{"compound": "Sn3Sb4", "space_group": "P63/m", "method": "MS2", "remark": "doubtful: it includes the strain energy of another functional's geometry", "formation energy per atom [eV per atom]": 0.24}
{"compound": "HfNb3O8", "space_group": "Immm", "method": "SCAN", "remark": "doubtful: it includes the strain energy of another functional's geometry", "formation energy per atom [eV per atom]": -3.04}
{"compound": "Ge7Sn", "space_group": "P3m1", "method": "DFT-PBEsol", "formation energy per atom [eV per atom]": 0.04}
{"compound": "Ga4InP5", "space_group": "I-4", "method": "MACE-MPA-0 (machine-learned potential)", "formation energy per atom [eV per atom]": -0.38}
{"compound": "Co4Fe5Pt", "space_group": "P4/mmm", "method": "WC", "remark": "doubtful: it includes the strain energy of another functional's geometry", "formation energy per atom [eV per atom]": -0.06}
{"compound": "La3LuO6", "space_group": "Pm", "method": "DFT-PBE", "formation energy per atom [eV per atom]": -3.46}
{"compound": "InSb3Se2Te4", "space_group": "Pm", "method": "PET-OMat-S+D3(BJ) (machine-learned potential)", "formation energy per atom [eV per atom]": -0.22}
{"compound": "Ga4P3As", "space_group": "Cm", "method": "DFT (LDA)", "formation energy per atom [eV per atom]": -0.39}
{"compound": "Fe4CoNi3", "space_group": "P4mm", "method": "revPBE", "remark": "doubtful: it includes the strain energy of another functional's geometry", "formation energy per atom [eV per atom]": 0.03}
{"compound": "CsCl-type InPd", "method": "MACE-MPA-0 (machine-learned potential)", "formation energy per atom [eV per atom]": -0.51, "expt.": "formation enthalpy = -122.8 kJ/mol (powder, 320 K, liquid-tin solution calorimetry)"}
{"compound": "GePtZr", "space_group": "F-43m", "method": "DFT-PBE", "formation energy per atom [eV per atom]": -1.01}
{"compound": "Pb2GeSe3", "space_group": "P3m1", "system": "P3m1 order with 33% unlike pairs", "method": "DFT-PBE", "formation energy per atom [eV per atom]": -0.43}
{"compound": "Hf3AlC2 MAX phase", "space_group": "P63/mmc", "method": "r2SCAN+SOC", "formation energy per atom [eV per atom]": -0.94}
{"compound": "YSc2Ga2N5", "space_group": "R3m", "method": "DFT-PBEsol", "formation energy per atom [eV per atom]": -1.22}
{"compound": "IrSr2V3", "space_group": "P6_3/mmc", "method": "DFT-PBE", "formation energy per atom [eV per atom]": 0.38}
{"compound": "AlCN2Nb2", "space_group": "I4mm", "method": "SevenNet-l3i5 (machine-learned potential)", "formation energy per atom [eV per atom]": -0.79}